DFT results

Q: What does r²SCAN give for LiS4Zr2 (No. 12) (-2.4% equibiaxial strain in (100))?
A: The lattice constant a is 14.11 Å, the lattice constant b is 3.536 Å, the lattice constant c is 6.137 Å, the density is 3.815 g/cm³, the mean distance to the nearest neighbour is 2.554 Å and the shortest distance from S to its first shell of neighbours is 2.541 Å.

Q: What does GGA-PBEsol give for Fe2NiPd (No. 123) ((001) plane strained biaxially by +3%, remaining dimensions unchanged)?
A: The density of states within about 0.2 eV of the Fermi level is 0.696 states/eV per atom, the spin polarisation near the Fermi level is -54.84 %, the largest spin moment on one atom is 2.821 μB, the energy relative to the unstrained cell is 28.15 meV/atom and the mean in-plane stress, positive in tension is 11.64 GPa.

Q: What does SevenNet-0 (machine-learned potential) give for La5YO9 (R3) (remark: without LO-TO splitting)?
A: The highest zone-center phonon is 500 cm-1.

Task: estimate the GGA-PBEsol result for Hf2N4NbTi (No. 47) (+1% equibiaxial strain in (100)).
Answer: density of states within about 0.2 eV of the Fermi level 0.391 states/eV per atom, energy relative to the unstrained cell 3.502 meV/atom and mean in-plane stress, positive in tension 5.448 GPa

Q: What does PET-MAD-S 1.6 (machine-learned potential) give for SiTi (No. 65) (-0.8% [001] uniaxial strain)?
A: The volume is 14.5 Å³/atom.

Task: estimate the PBE+D3 result for MgSr (No. 221).
Answer: density of states within about 0.2 eV of the Fermi level 0.823 states/eV per atom and mean Fermi velocity 5.527 10⁵ m/s

Q: What does GGA-PBEsol give for tetragonal BaO3Ti (8 GPa) (remark: doubtful; without LO-TO splitting)?
A: The highest zone-center phonon is 506 cm-1.
Measurements on BaO3Ti (P4mm) at ambient pressure find a highest zone-centre phonon of 519 cm⁻¹ (polycrystal, Raman).

Task: estimate the MACE-MPA-0 (machine-learned potential) result for GaInO6Sc2 (No. 8) (-1.5% [010] uniaxial strain).
Answer: energy relative to the unstrained cell 1.208 meV/atom and uniaxial stress, positive in tension -2.105 GPa

Q: What does DFT-LDA give for wurtzite BeTe (No. 186) (remark: doubtful: it includes the strain energy of another functional's geometry)?
A: The formation energy is -0.36 eV/atom.

Task: estimate the GGA-PBEsol result for B2 CoGa (-3% equibiaxial strain in (001)) (remark: doubtful: differences from other cells or methods may come from unequal k-meshes, smearings or other settings; without LO-TO splitting).
Answer: highest zone-center phonon 260 cm-1

Q: What does GFN1-xTB (tight binding) give for Bi2TeSe (P3m1) (-4.5% uniaxial strain along [1-100])?
A: The energy relative to the unstrained cell is 7.094 meV/atom and the uniaxial stress, positive in tension is -1.702 GPa.

Task: estimate the r²SCAN result for Al2O6SrZr (No. 123) (4 GPa).
Answer: electron effective mass 0.63 m_e

Task: estimate the HSE result for a sheet of GeSb2Te4 (remark: doubtful).
Answer: electron affinity 4.21 eV

Task: estimate the GFN1-xTB (tight binding) result for WMo3Se8 (Pmm2) (-1.2% biaxial strain in the (010) plane) (remark: doubtful: it relaxed to a cell whose proportions differ from the given one's by over 8%).
Answer: calculated band gap 1.15 eV

Task: estimate the GGA-PBE result for Ge3N4O2Si (No. 1) (-1.6% [010] uniaxial strain).
Answer: energy relative to the unstrained cell 1.811 meV/atom and uniaxial stress, positive in tension -2.497 GPa

Q: What does PET-OMat-S (machine-learned potential) give for Ba2S6TiZr (No. 164) (-1.2% equibiaxial strain in (11-20))?
A: The volume is 24.5 Å³/atom.